With HSE03, we obtain for CoAgCu₃ in No. 160 a cell volume per atom of 13.5 Å3/atom.
With PET-OMat-S (machine-learned potential), we obtain for Cr₂AlB₂ MAB phase a cell volume per atom of 9.4 Å3/atom.
With optB88-vdW, we obtain for NaSrInF₆ in No. 149 a cell volume per atom of 16.2 Å3/atom.
With r2SCAN+D3(BJ)+SOC, we obtain for Cs2AgRhCl6 in P-3m1 a cell volume per atom of 28.1 Å3/atom.
Calculations on indium gallium zinc oxide in No. 160 with PBEsol yield a cell volume per atom of 11.7 Å3/atom.
Calculations on BaPdZn₂ in No. 166 with optB88-vdW yield a cell volume per atom of 24.2 Å3/atom.
With PBEsol, we obtain for Mg2ZnCu3 in R-3m a cell volume per atom of 14.3 Å3/atom.
Calculations on Nb₆VAl in No. 200 with PBEsol yield a cell volume per atom of 16.8 Å3/atom.
Calculations on W2Mo2SeS7 in P1 with rVV10 yield a cell volume per atom of 18.9 Å3/atom.
With r2SCAN+D3(BJ)-ATM, we obtain for Sb₄O₇ in No. 2 a cell volume per atom of 14.6 Å3/atom.
In experiments on RbLiS (P4/nmm), the volume is 23.67 Å³/atom (diffraction). With PET-OMAD-S (machine-learned potential), we obtain for RbLiS in No. 129 a cell volume per atom of 22.9 Å3/atom.
Calculations on SrPdP in No. 187 with mBEEF yield a cell volume per atom of 22.2 Å3/atom.
Calculations on TiV3C2P2 in P3m1 with r2SCAN+SOC yield a cell volume per atom of 11.4 Å3/atom.
Calculations on MgCdSc₈Zr₂ in No. 139 (+1.6% biaxial strain in the (110) plane) with r2SCAN yield a cell volume per atom of 24.3 Å3/atom.
With PET-OMat-S (machine-learned potential), we obtain for Ge₃Si in No. 156 a cell volume per atom of 22.9 Å3/atom.
Experimentally, NbN (Fm-3m) has a volume of 10.47 Å³/atom (diffraction). Calculations on niobium(III) nitride in No. 189 with OFR2 yield a cell volume per atom of 11.4 Å3/atom.
With PET-OMAD-S (machine-learned potential), we obtain for Y3Zr2TiN6 in C2/m a cell volume per atom of 12.4 Å3/atom.
Calculations on AsTe2 in C2/m with r2SCAN yield a cell volume per atom of 29.7 Å3/atom.
Calculations on Fe₃Al₂Pb in No. 187 with BEEF-vdW yield a cell volume per atom of 16.7 Å3/atom.
With PBEsol, we obtain for HfTi₅N₆ in No. 187 a cell volume per atom of 9.7 Å3/atom.
Calculations on KHCl₂ in No. 140 with r2SCAN+D4 yield a cell volume per atom of 23.0 Å3/atom.
In experiments on ZrVSi (P4/nmm), the volume is 16.41 Å³/atom (diffraction). With OFR2, we obtain for ZrVSi in P4/nmm a cell volume per atom of 16.1 Å3/atom.
Calculations on NbW in No. 221 with AM05 yield a cell volume per atom of 16.4 Å3/atom.
With HSE06, we obtain for MgLaAuGa in No. 216 a cell volume per atom of 22.9 Å3/atom.
Calculations on TiNbSi in No. 129 with HSE06 yield a cell volume per atom of 16.3 Å3/atom.
Calculations on antimony selenide bromide in No. 160 with HSE06+D3(BJ) yield a cell volume per atom of 28.7 Å3/atom.
Calculations on HgMgSe2 in Pmc21 (+1.2% biaxial strain in the (001) plane) with HSE06 yield a cell volume per atom of 28.3 Å3/atom.
With PET-OMAD-S (machine-learned potential), we obtain for RbScSe₂ in No. 166 a cell volume per atom of 26.6 Å3/atom.
With r2SCAN, we obtain for Cu₄AlGaS₆ in No. 8 (+1.2% biaxial strain in the (001) plane) a cell volume per atom of 18.4 Å3/atom.
Calculations on TiGeO4 in I-4m2 (-2% biaxial strain in the (001) plane) with r2SCAN yield a cell volume per atom of 10.9 Å3/atom.
With r2SCAN+D3(BJ), we obtain for SbAlSe₃ in No. 160 a cell volume per atom of 24.0 Å3/atom.
Calculations on HfV₂S₂Se₄ in No. 156 with r2SCAN+rVV10 yield a cell volume per atom of 21.2 Å3/atom.